First-principles data

PET-OMat-S (machine-learned potential) gives LaYCu2 (Fm-3m) an average volume per atom of 22.7 Å3/atom.
MACE-MPA-0 (machine-learned potential) gives lanthanum zirconium tantalum oxide (LaZrTaO6) (No. 163) (remark: without LO-TO splitting) a highest optical phonon frequency at Γ of 712 1/cm.
AM05 gives Ca3ZnO4 (Cmmm) a harmonic mean of the directional hole effective masses of 0.964 m_0.
r2SCAN+D4 gives ordered Zn0.2Cd0.8Se (No. 160) a formation energy from the elements of -0.75 eV atom⁻¹.
When unstrained BiSBr (Pnma) is measured, the volume is 26.00 Å³/atom (diffraction). r2SCAN+D3(BJ) gives BiSBr (bismuth thiobromide) (No. 11) (+1.6% isotropic strain within the (100) plane) an average volume per atom of 30.6 Å3/atom.
PBEsol0+SOC gives ordered In0.8Ga0.2P (No. 82) an average volume per atom of 23.8 Å3/atom.
MACE-MPA-0 (machine-learned potential) gives cadmium scandium carbide (CdSc3C) (No. 221) an average volume per atom of 18.7 Å3/atom.
r2SCAN gives Ti4AuAg intermetallic (No. 65) a mass density of 8.085 g/cm³, a ⟨dNN⟩ of 2.822 Å, a unit-cell edge length a of 4.202 Å, a unit-cell edge length b of 11.55 Å, a c of 4.201 Å and a ⟨d⟩ from the Au site to its 12 NNs of 2.905 Å.
HSE06 predicts that Cd3ZnSeTe3 (No. 160) (-2.25% isotropic strain within the (10-10) plane) has a c of 43.12 Å, a mass density of 5.730 g/cm³, a ⟨dNN⟩ of 2.675 Å, a shortest Cd nearest-neighbour distance of 2.688 Å, a distance from Cd to its farthest first-shell neighbor of 2.804 Å and a (10-10) out-of-plane strain of 2.163 %.
rVV10 gives TiCu3In4 (P4/mmm) a density of states within about 0.2 eV of the Fermi energy of 0.532 states/eV per atom.
HSE06 predicts that K5AuO2S (P4/mmm) (remark: without LO-TO splitting) has a highest optical phonon frequency at Γ of 613 1/cm.
HSE06 gives CsLiSnBr5Cl (No. 1) a mass density of 3.400 g/cm³, a ⟨dNN⟩ of 2.668 Å, a unit-cell edge length a of 6.883 Å, a unit-cell edge length b of 6.917 Å, a c of 8.125 Å and a mean interatomic distance between chlorine and its 2 nearest neighbouring atoms of 2.504 Å.
PBEsol predicts that barium tin germanide (BaSn2Ge2) (No. 139) has a lowest Γ-point phonon frequency excluding acoustic modes (imaginary reported as negative) of 62.19 1/cm.
PET-OMat-S (machine-learned potential) gives vanadium niobium carbide (V2NbC2) (No. 15) a modulus of rigidity (Hill average) of 106.0 GPa, a Young's modulus E in the Hill approximation of 274.1 GPa, an isotropic Poisson ratio (VRH) of 0.294, a longitudinal sound speed in the polycrystalline material of 7.534 km s⁻¹, a shear sound speed (polycrystalline) of 4.072 km s⁻¹ and a Debye temperature (elastic) of 601.7 K.
PET-OMat-S (machine-learned potential) predicts that CdAlInGeSbAs3 (No. 1) has an average volume per atom of 27.9 Å3/atom.
HSE06 gives titanium rhodium arsenide (TiRhAs) (No. 189) a lowest Γ-point phonon frequency excluding acoustic modes (imaginary reported as negative) of -79.61 1/cm.